Simulation summary

compound & space group & system & measured & method & remark & result \\
\hline
MnPtGe & P63/mmc & - & - & r2SCAN & - & electronic density of states near the Fermi level (within about 0.2 eV) 0.437 states/eV per atom; degree of spin polarisation around E$_F$ -16.17 %; largest local magnetic moment (spin contribution) 4.003 μB \\
Au2 Cu1 Sn3 & C2/m & - & - & PET-MAD-S 1.6 (machine-learned potential) & - & mean atomic volume 21.5 Å³ per atom \\
As1 Ga1 P2 Se6 & P2$_1$ & +2% (100) biaxial strain & - & LDA & - & calculated band gap 0.57 eV \\
Pt1 Si1 Zr1 & Pnma & - & volume 16.17 Å³/atom (295 K, diffraction) & PBE & - & mean atomic volume 16.6 Å³ per atom \\
Hf1 Nb1 O8 Ta2 & Imm2 & +0.8% (100) biaxial strain & - & PBE & - & electronic density of states near the Fermi level (within about 0.4 eV) 0.381 states/eV per atom; elastic strain energy 2.359 meV/atom; mean in-plane normal stress in the tension-positive convention 3.934 GPa \\
ordered LuGa$_{0.5}$Al$_{0.5}$O$_3$ & Cm & - & - & MACE-MPA-0 (machine-learned potential) & - & ΔE$_f$ -3.07 eV/atom \\
Hg4 Mg2 Se3 Te3 & P3m1 & - & - & MACE-MPA-0+D3(BJ) (machine-learned potential) & - & mean atomic volume 31.5 Å³ per atom \\
Mg1 P1 Sb1 Zn2 & P4mm & - & - & PBE & - & mean atomic volume 22.4 Å³ per atom \\
C2 Mn5 Sc1 Sn2 & I4/mmm & -1.5% (110) biaxial strain & - & PBE & - & out-of-plane strain normal to (110) 1.831 % \\
C7 Si4 Sn5 & P3m1 & - & - & LDA & - & electronic density of states near the Fermi level (within about 0.4 eV) 0.265 states/eV per atom \\
ordered MoS$_{0.75}$Te$_{1.25}$ & Cm & -1.5% [100] uniaxial strain & - & rev-vdW-DF2 & - & calculated band gap 0.17 eV \\
ordered Hf$_{0.5}$Zr$_{0.5}$O$_2$ & Pmmn & -1.5% (001) biaxial strain & - & GLLB-SC & - & calculated minimum vertical band gap 7.501 eV \\
Br2 Cl2 Na1 Sb1 & Pm & - & - & PBE+D3(BJ) & - & minimum distance from Cl to its nearest neighbors 2.645 Å; first-shell Cl bond distance (max.) 2.895 Å \\
Al1 As6 Ga3 In2 & Cm & shear strain of +1.2% between the [001] and [010] directions & - & PBEsol & - & elastic strain energy 0.425 meV/atom; stress in shear 0.464 GPa \\
RuCo2NiSi8 & Cm & +1% uniaxial strain along [001] & - & PBEsol & - & electronic density of states near the Fermi level (within about 0.4 eV) 0.349 states/eV per atom; elastic strain energy 0.624 meV/atom; uniaxial normal stress (compression negative) 1.492 GPa \\
I1 P1 Pd1 Pt1 & P3m1 & - & - & LAK & - & electronic density of states near the Fermi level (within about 0.2 eV) 0.785 states/eV per atom \\
cubic BaFeO$_3$ & Pm$\bar{3}$m & +0.5% (001) biaxial strain & unstrained BaFeO3 (perovskite type): density 6.303 g/cm³ (X-ray cell volume) & PBEsol & - & calculated density 6.760 g/cm³; ⟨d$_{NN}$⟩ 2.107 Å; minimum distance from Fe to its nearest neighbors 1.937 Å; first-shell Fe bond distance (max.) 1.955 Å; out-of-plane strain normal to (001) -0.407 % \\
ordered Mg$_{0.25}$Zn$_{0.75}$O & Amm2 & - & - & PET-OMAD-S (machine-learned potential) & - & mean atomic volume 12.4 Å³ per atom \\
Hf2 S4 Se2 Zr1 & P3m1 & +0.5% (0001) biaxial strain & - & PET-MAD-S 1.6+D3(BJ) (machine-learned potential) & - & mean atomic volume 23.5 Å³ per atom \\
Co1 Cu2 Pt2 & R3m & +3% [11$\bar{2}$0] uniaxial strain & - & WC & - & net magnetization 0.40 μ_B/atom \\
ordered HgSnS$_{1.5}$Te$_{0.5}$ & Pmmm & - & - & PET-OMat-S (machine-learned potential) & - & bulk modulus B$_0$ 51 GPa \\
CsAuTe & Pmma & -3.6% biaxial strain in the (001) plane, other dimensions held & - & PBEsol & - & ⟨d$_{NN}$⟩ 2.961 Å; minimum distance from Au to its nearest neighbors 2.618 Å; first-shell Au bond distance (max.) 2.618 Å \\
Ba2TaSnO6 & P4/mmm & -1.2% biaxial strain in the (100) plane & - & PBEsol & - & mean atomic volume 14.2 Å³ per atom \\
Bi1 Fe1 La1 O6 Sc1 & R3 & -1.5% [0001] uniaxial strain & - & r2SCAN & not the ground state & lattice parameter a 5.699 Å; c-axis length 13.67 Å; calculated density 7.060 g/cm³; ⟨d$_{NN}$⟩ 2.086 Å; minimum distance from Sc to its nearest neighbors 2.080 Å; first-shell Sc bond distance (max.) 2.108 Å \\